We ran SevenNet-l3i5 (machine-learned potential) on monoclinic Sc₂InAl₂N₅ [C2/m, No. 12] (remark: without LO-TO splitting) and found that its highest phonon wavenumber at q = 0 (without LO–TO splitting) is 697 cm-1.

We ran PET-MAD-S 1.6 (machine-learned potential) on tetragonal YScInN₃ [I4mm, No. 107] (remark: without LO-TO splitting) and found that its highest phonon wavenumber at q = 0 (without LO–TO splitting) is 587 cm-1.

When trigonal Ga₂TeSe [P3m1, No. 156] is calculated with PBE+D3(BJ) (remark: without LO-TO splitting), the highest phonon wavenumber at q = 0 (without LO–TO splitting) is 288 cm-1.

As measured, MnS2 (pyrite, Pa-3) has a highest zone-centre phonon of 480 cm⁻¹ (powder, Raman scattering in diamond anvil cell). We ran PET-OMat-S+D3(BJ) (machine-learned potential) on triclinic MnS₂ [P-1, No. 2] (remark: without LO-TO splitting) and found that its highest phonon wavenumber at q = 0 (without LO–TO splitting) is 478 cm-1.

We ran SevenNet-0 (machine-learned potential) on monoclinic WMoSi₄ [C2/m, No. 12] (remark: without LO-TO splitting) and found that its highest phonon wavenumber at q = 0 (without LO–TO splitting) is 343 cm-1.

When orthorhombic SiCO₄ [C222₁, No. 20] is calculated with MACE-MPA-0 (machine-learned potential) (remark: without LO-TO splitting), the highest phonon wavenumber at q = 0 (without LO–TO splitting) is 1184 cm-1.

We ran DFT (PBE) on rhombohedral NbSiC₂ [R3m, No. 160] (remark: without LO-TO splitting) and found that its highest phonon wavenumber at q = 0 (without LO–TO splitting) is 683 cm-1.

When orthorhombic CoNiCu [Imm2, No. 44] is calculated with EAM (force field) (remark: without LO-TO splitting), the highest phonon wavenumber at q = 0 (without LO–TO splitting) is 266 cm-1.

We ran MACE-MPA-0+D3(BJ) (machine-learned potential) on tetragonal Hg₄ZnTe₅ [I-4m2, No. 119] (remark: without LO-TO splitting) and found that its highest phonon wavenumber at q = 0 (without LO–TO splitting) is 161 cm-1.

We ran DFT (PBEsol) on trigonal Ag₂CuIn [P3m1, No. 156] (remark: without LO-TO splitting) and found that its highest phonon wavenumber at q = 0 (without LO–TO splitting) is 195 cm-1.

We ran PET-OMat-S (machine-learned potential) on rhombohedral RuCuAl₄ [R-3m, No. 166] (remark: without LO-TO splitting) and found that its highest phonon wavenumber at q = 0 (without LO–TO splitting) is 306 cm-1.

We ran DFT (PBEsol) on tetragonal MgZn₄S₅ [I-4, No. 82] (remark: without LO-TO splitting) and found that its highest phonon wavenumber at q = 0 (without LO–TO splitting) is 361 cm-1.